First-principles data

Crystal & Symmetry & Case & lab value & Method & Remark & Result \\
\hline
cubic CsO$_{4}$Cl & - & - & volume = 21.01 Å³/atom (diffraction) & DFT (PBE) & - & volume 22 A^3/atom \\
orthorhombic Pb4 Se1 Sn1 Te4 & Imm2 & - & - & DFT (PBEsol) & doubtful: it includes the strain energy of another functional's geometry & formation energy per atom -0.4 eV atom⁻¹ \\
CsPbBrCl$_{2}$ perovskite & P4/mmm & - & - & DFT (PBE) & doubtful: the cell and its end members may not have kept one structure & excess enthalpy over a mechanical mixture of Pm$\bar{3}$m CsPbBr$_{3}$ and Pm$\bar{3}$m CsPbCl$_{3}$ 1.728 meV/atom \\
LaNiGa2 & Cmmm & (100) surface, 4.3 Å film & - & PET-OMat-S (machine-learned potential) & - & surface energy per unit area 1.0 J/m2 \\
HfNb2 & P-3m1 & - & - & PET-OMAD-S (machine-learned potential) & - & Voigt–Reuss–Hill shear modulus 18.81 GPa; Young's modulus (Voigt–Reuss–Hill average) 53.70 GPa; single-crystal elastic constant C11 147.2 GPa; single-crystal elastic constant C12 122.5 GPa; single-crystal elastic constant C13 106.0 GPa; single-crystal elastic constant C33 145.7 GPa \\
rhombohedral Al2 Ga2 In1 Sb5 (11$\bar{2}$0) & R3m & 6.7 Å thick film & - & DFT (PBE) & - & theoretical bandgap 0.2 eV \\
monoclinic Ge1 Ni1 Pt1 Si1 & Pm & zinc substitutional on platinum (next to 2 Ge, 2 Ni, 2 Pt and 4 Si), on 1 of 8 sublattice sites & - & DFT (PBE) & - & cell parameter a 5.402 angstrom; b-axis lattice constant 3.605 angstrom; unit-cell parameter c 6.012 angstrom; average distance from the dopant site to its 10 nearest neighbors 2.685 angstrom; ΔV$_{atom}$/V$_{atom}$ 0.320 % \\
monoclinic Al2 Mo3 W1 & P2/m & - & - & EAM (force field) & - & Voigt–Reuss–Hill shear modulus 65.50 GPa; Young's modulus (Voigt–Reuss–Hill average) 173.2 GPa; ω$_{max}$(Γ) of the simulation cell 296.2 cm⁻¹; Poisson's ratio ν$_{H}$ in the Hill approximation 0.322; longitudinal sound speed in the polycrystalline material 5.307 km s⁻¹; transverse wave speed c$_{T}$ in a polycrystalline solid 2.719 km s⁻¹ \\
monoclinic Mo1 Se2 Te2 W1 & Pm & free-standing 2D crystal, thickness of 2 layers & - & PBE0@PBE & doubtful & electron affinity 3.2 eV \\
Hf$_{2}$CSn MAX phase & - & antimony substitutional on tin, on 1 of 8 sublattice sites & - & DFT (r2SCAN) & - & cell parameter a 3.337 angstrom; unit-cell parameter c 14.32 angstrom; average distance from the dopant site to its 12 nearest neighbors 3.192 angstrom; ΔV$_{atom}$/V$_{atom}$ -0.011 % \\
orthorhombic As1 Ga1 In2 P2 & Imm2 & - & - & DFT (PBE) & - & volume 25 A^3/atom \\
rhombohedral Al1 Ga1 O3 (11$\bar{2}$0) & R3c & 9.7 Å thick film & - & DFT-LDA & - & E$_{vac}$ − E$_{VBM}$ 7.4 eV \\
Hf1 O2 & - & slab cut parallel to the (100) plane, approx. thickness 7 Å, Se instead of the outermost O & - & DFT (r2SCAN) & doubtful & electron work function 3.9 eV \\
WNbTe4 & - & sheet & - & r2SCAN+D3(BJ) & - & electron work function 5.1 eV \\
cubic Se & Pm$\bar{3}$m & - & Se (hexagonal, P3121): bulk modulus = 9.1 GPa (298 K) & PET-OMAD-S (machine-learned potential) & - & bulk modulus K 76 GPa \\
trigonal B2 Ga3 In1 P6 & P3m1 & germanium substitutional on gallium (site 2 of 3), on 1 of 9 sublattice sites & - & DFT (PBEsol) & - & cell parameter a 3.648 angstrom; unit-cell parameter c 18.67 angstrom; average distance from the dopant site to its 4 nearest neighbors 2.336 angstrom; ΔV$_{atom}$/V$_{atom}$ 0.312 % \\